Calculated properties

- Sr2LiAuIn4 in Amm2: r2SCAN lattice parameter along the a axis 7.709 angstrom, cell parameter along the b axis 4.792 angstrom, unit-cell edge length c 11.25 angstrom, density 6.703 g/cm3, nearest-neighbor distance averaged over all atoms 2.978 angstrom
- PbHfSiO5 in C2/c, +1.5% biaxial strain in the (100) plane: r2SCAN lattice parameter along the a axis 6.912 angstrom, cell parameter along the b axis 9.341 angstrom, unit-cell edge length c 7.605 angstrom, density 7.385 g/cm3, nearest-neighbor distance averaged over all atoms 1.827 angstrom, distance from oxygen to the closest atom in its first coordination shell 1.638 angstrom
- Pt6AgAu in P4/mmm: r2SCAN lattice parameter along the a axis 3.986 angstrom, unit-cell edge length c 7.924 angstrom, density 19.45 g/cm3, nearest-neighbor distance averaged over all atoms 2.806 angstrom, distance from platinum to the closest atom in its first coordination shell 2.802 angstrom, first-shell Pt bond distance (max.) 2.819 angstrom
- HfTaW6S12Se4 in Imm2, at 1 GPa: r2SCAN+D3(BJ) lattice parameter along the a axis 3.242 angstrom, cell parameter along the b axis 49.49 angstrom, unit-cell edge length c 5.612 angstrom, density 7.979 g/cm3, nearest-neighbor distance averaged over all atoms 2.454 angstrom, distance from selenium to the closest atom in its first coordination shell 2.546 angstrom
- Pd2Pt6Si in Immm: r2SCAN lattice parameter along the a axis 3.900 angstrom, cell parameter along the b axis 8.239 angstrom, unit-cell edge length c 8.335 angstrom, density 17.50 g/cm3, nearest-neighbor distance averaged over all atoms 2.701 angstrom, distance from silicon to the closest atom in its first coordination shell 2.709 angstrom
- LaY5As6 in C2/m, +1% biaxial strain in the (010) plane: r2SCAN lattice parameter along the a axis 7.287 angstrom, cell parameter along the b axis 12.42 angstrom, unit-cell edge length c 7.287 angstrom, density 5.517 g/cm3, nearest-neighbor distance averaged over all atoms 2.922 angstrom, distance from arsenic to the closest atom in its first coordination shell 2.900 angstrom
- TaVSi6C8 in Pm, +3% uniaxial strain along [100]: r2SCAN lattice parameter along the a axis 5.550 angstrom, cell parameter along the b axis 3.098 angstrom, unit-cell edge length c 10.58 angstrom, density 4.602 g/cm3, nearest-neighbor distance averaged over all atoms 1.912 angstrom, distance from tantalum to the closest atom in its first coordination shell 2.048 angstrom
- Fe5CoRh2 in I4/mmm: PBEsol lattice parameter along the a axis 5.785 angstrom, unit-cell edge length c 5.806 angstrom, density 9.296 g/cm3, nearest-neighbor distance averaged over all atoms 2.508 angstrom
- LaSc3O6 in Imm2, +1% biaxial strain in the (010) plane: r2SCAN lattice parameter along the a axis 5.770 angstrom, cell parameter along the b axis 7.945 angstrom, unit-cell edge length c 5.554 angstrom, density 4.823 g/cm3, nearest-neighbor distance averaged over all atoms 2.105 angstrom, distance from oxygen to the closest atom in its first coordination shell 2.082 angstrom
- ordered Si0.5Sn0.5 in P3m1, -1.5% biaxial strain in the (0001) plane: r2SCAN lattice parameter along the a axis 4.185 angstrom, unit-cell edge length c 34.99 angstrom, density 4.594 g/cm3, nearest-neighbor distance averaged over all atoms 2.577 angstrom, distance from silicon to the closest atom in its first coordination shell 2.576 angstrom, first-shell Si bond distance (max.) 2.613 angstrom
- Mn3Si in Fm-3m: PBEsol (remark: doubtful) lattice parameter along the a axis 5.564 angstrom, density 7.438 g/cm3, nearest-neighbor distance averaged over all atoms 2.409 angstrom; vs expt.: a = 5.715 Å (diffraction), density = 6.6 g/cm³ (cubic)
- V2CAs2 in R-3m, -1.5% biaxial strain in the (0001) plane: r2SCAN+D3(BJ) lattice parameter along the a axis 2.924 angstrom, unit-cell edge length c 28.93 angstrom, density 6.133 g/cm3, nearest-neighbor distance averaged over all atoms 2.244 angstrom, distance from arsenic to the closest atom in its first coordination shell 2.581 angstrom, first-shell As bond distance (max.) 2.581 angstrom
- MgPd4Ag4 in I4/mmm, +1.5% biaxial strain in the (110) plane: r2SCAN lattice parameter along the a axis 8.381 angstrom, unit-cell edge length c 4.152 angstrom, density 10.04 g/cm3, nearest-neighbor distance averaged over all atoms 2.785 angstrom, distance from silver to the closest atom in its first coordination shell 2.784 angstrom, first-shell Ag bond distance (max.) 2.901 angstrom
- Sn3Ge12Si in R3m, -1.6% biaxial strain in the (0001) plane: r2SCAN lattice parameter along the a axis 4.069 angstrom, unit-cell edge length c 81.29 angstrom, density 5.366 g/cm3, nearest-neighbor distance averaged over all atoms 2.477 angstrom, distance from silicon to the closest atom in its first coordination shell 2.396 angstrom, first-shell Si bond distance (max.) 2.536 angstrom
- Ti4Co2AgIn4 in P2/m: r2SCAN lattice parameter along the a axis 7.238 angstrom, cell parameter along the b axis 3.082 angstrom, unit-cell edge length c 8.686 angstrom, density 7.528 g/cm3, nearest-neighbor distance averaged over all atoms 2.581 angstrom, β (conventional cell) 93.87 deg
- Cs2NpBr6 in Fm-3m: PBEsol (remark: not the ground state) lattice parameter along the a axis 10.98 angstrom, density 4.927 g/cm3, nearest-neighbor distance averaged over all atoms 2.992 angstrom; vs expt.: a = 11.082 Å (diffraction)
- SrNb2O6 in P-31m: HSE06 lattice parameter along the a axis 5.291 angstrom, unit-cell edge length c 5.337 angstrom, density 4.740 g/cm3, nearest-neighbor distance averaged over all atoms 2.042 angstrom, distance from niobium to the closest atom in its first coordination shell 1.976 angstrom, first-shell Nb bond distance (max.) 1.976 angstrom; vs expt.: SrNb2O6 (monoclinic, P21/c): density = 5.11 g/cm³ (298 K)
- K2PdHg2Cl8 in C2/m, +3% biaxial strain in the (100) plane: HSE06 lattice parameter along the a axis 11.20 angstrom, cell parameter along the b axis 7.120 angstrom, unit-cell edge length c 10.44 angstrom, density 3.592 g/cm3, nearest-neighbor distance averaged over all atoms 2.461 angstrom, distance from potassium to the closest atom in its first coordination shell 3.295 angstrom
- In2GaAl2P5 in I-4m2: r2SCAN lattice parameter along the a axis 3.982 angstrom, unit-cell edge length c 28.30 angstrom, density 3.761 g/cm3, nearest-neighbor distance averaged over all atoms 2.414 angstrom
- Ti3IrPdIn3 in P-6: r2SCAN lattice parameter along the a axis 7.350 angstrom, unit-cell edge length c 3.072 angstrom, density 9.088 g/cm3, nearest-neighbor distance averaged over all atoms 2.719 angstrom
- HfZrCu2Ga2 in P-6m2, -1% uniaxial strain along [0001]: r2SCAN lattice parameter along the a axis 4.204 angstrom, unit-cell edge length c 12.68 angstrom, density 9.179 g/cm3, nearest-neighbor distance averaged over all atoms 2.574 angstrom, distance from copper to the closest atom in its first coordination shell 2.427 angstrom, first-shell Cu bond distance (max.) 2.431 angstrom
- GaSbO4 in C2/m: r2SCAN lattice parameter along the a axis 12.42 angstrom, cell parameter along the b axis 3.869 angstrom, unit-cell edge length c 6.507 angstrom, density 5.682 g/cm3, nearest-neighbor distance averaged over all atoms 1.903 angstrom, β (conventional cell) 107.2 deg; vs expt.: GaSbO4 (rutile, P42/mnm): density = 6.54 g/cm³
- WOBr4 in I4, -2.25% biaxial strain in the (001) plane: r2SCAN+rVV10 lattice parameter along the a axis 8.845 angstrom, unit-cell edge length c 3.865 angstrom, density 5.706 g/cm3, nearest-neighbor distance averaged over all atoms 2.226 angstrom, distance from bromine to the closest atom in its first coordination shell 2.455 angstrom, first-shell Br bond distance (max.) 2.455 angstrom; vs expt.: unstrained WOBr4 (I4): a = 8.96, c = 3.93 Å
- YCr2Si2 in I4/mmm, -2% biaxial strain in the (001) plane: PBEsol lattice parameter along the a axis 3.782 angstrom, unit-cell edge length c 10.70 angstrom, density 5.406 g/cm3, nearest-neighbor distance averaged over all atoms 2.498 angstrom, distance from chromium to the closest atom in its first coordination shell 2.387 angstrom, first-shell Cr bond distance (max.) 2.387 angstrom